At the DFT-PBE level, AlN2Y (R-3m, No. 166) shows a mean atomic volume of 11.6 Å^3/atom.

According to DFT-r2SCAN, GeSb4SnTe8 (P2/m, No. 10) has a mean atomic volume of 30.7 Å^3/atom.

According to DFT-PBE, dhcp Co (P63/mmc) has a mean atomic volume of 10.9 Å^3/atom. Experimentally, Co (Fm-3m) has a volume of 11.13 Å³/atom (291 K, diffraction).

According to PET-OMat-S (machine-learned potential), Hf6NiSb2 (P-62m, No. 189) has a mean atomic volume of 20.8 Å^3/atom.

At the DFT-PBEsol level, Co2NiRuSi8 (Cm, No. 8) (4 GPa) shows a mean atomic volume of 13.0 Å^3/atom.

According to PBE+D3(BJ), Al7As2P4Sb (Cm, No. 8) has a mean atomic volume of 22.3 Å^3/atom.

At the r2SCAN+D3(BJ) level, W2SSe2Te (P3m1) (P3m1 order with 0% unlike pairs) shows a mean atomic volume of 20.9 Å^3/atom.

At the DFT-r2SCAN level, Zr2SiGe (Immm) shows a mean atomic volume of 18.9 Å^3/atom.

At the DFT-r2SCAN level, CsInNb2O7 (P4/mmm, No. 123) shows a mean atomic volume of 15.3 Å^3/atom.

According to AM05, ordered Zr0.25Ti0.75O2 (P2, No. 3) (10 GPa) has a mean atomic volume of 10.0 Å^3/atom.

According to DFT-r2SCAN, tetragonal lanthanum dicarbide (I4/mmm, No. 139) (+0.8% strain applied along the [001] axis) has a mean atomic volume of 17.2 Å^3/atom. As measured, unstrained LaC2 (I4/mmm) has a volume of 16.95 Å³/atom (diffraction).

At the PET-OMat-S+D3(BJ) (machine-learned potential) level, Sb2SeTe2 (R3m, No. 160) (ε_biax = +1.6% in the (0001) plane) shows a mean atomic volume of 30.1 Å^3/atom. Measurements on unstrained Sb2SeTe2 (R-3m) find a volume of 30.32 Å³/atom (302 K, diffraction).